TPSS run on Ba3NiTa2O9 (P-3m1) finished: maximum local spin moment = 1.650 μB
PBEsol run on vanadium nitride (Fm-3m, no. 225) finished: volume per atom = 8.5 Å³/atom [expt.: volume = 8.77 Å³/atom (diffraction)]
r²SCAN+D3(BJ) run on Na4SSe (P4/mmm), +2% biaxial strain in the (001) plane, other dimensions held (remark: without LO-TO splitting) finished: highest phonon wavenumber at q = 0 (without LO–TO splitting) = 244 cm-1
GW (G₀W₀@PBE) run on ScInN2 (R-3m) finished: calculated min. direct gap = 3.391 eV
AM05 run on ScAl5N6 (P3m1, no. 156) (remark: doubtful: it includes the strain energy of another functional's geometry) finished: ΔHf = -1.49 eV atom⁻¹
PBEsol run on ZrSiO4 (F-43m) finished: minimum optical phonon frequency ω_min at the Γ point (imaginary modes negative) = 48.68 cm-1, ⟨ε∞⟩ = 2.317 [expt.: ZrSiO4 (phase not stated): electronic permittivity = 3.8 (from refractive index squared)]
PET-MAD-S 1.6 (machine-learned potential) run on PdS2 (Pa-3), on the lattice of PdSe2 finished: minimum optical phonon frequency ω_min at the Γ point (imaginary modes negative) = 75.29 cm-1
r2SCAN run on NbFeSb (F-43m) finished: effective mass of electrons = 0.32 m_0
r2SCAN run on La3Ta2N3O4 (I-4m2, no. 119) finished: length of lattice vector a = 4.044 Å, lattice parameter c = 20.75 Å, ρ = 8.659 g/cm^3, mean nearest-neighbour distance = 2.174 Å
PBEsol run on BaSrFeBiO6 (F-43m, no. 216), +1% strain applied along the [110] axis (remark: not the ground state) finished: volume per atom = 13.7 Å³/atom
PBEsol run on ordered PbHf0.5Ti0.5O3 (P4mm, no. 99) finished: volume per atom = 13.3 Å³/atom
r²SCAN+rVV10 run on chromite (FeCr2O4), biaxially strained by -2% in the (001) plane finished: net magnetization = 0.29 μB per atom [expt.: unstrained FeCr2O4 (spinel, Fd-3m): saturation moment per atom = 0.12 μB]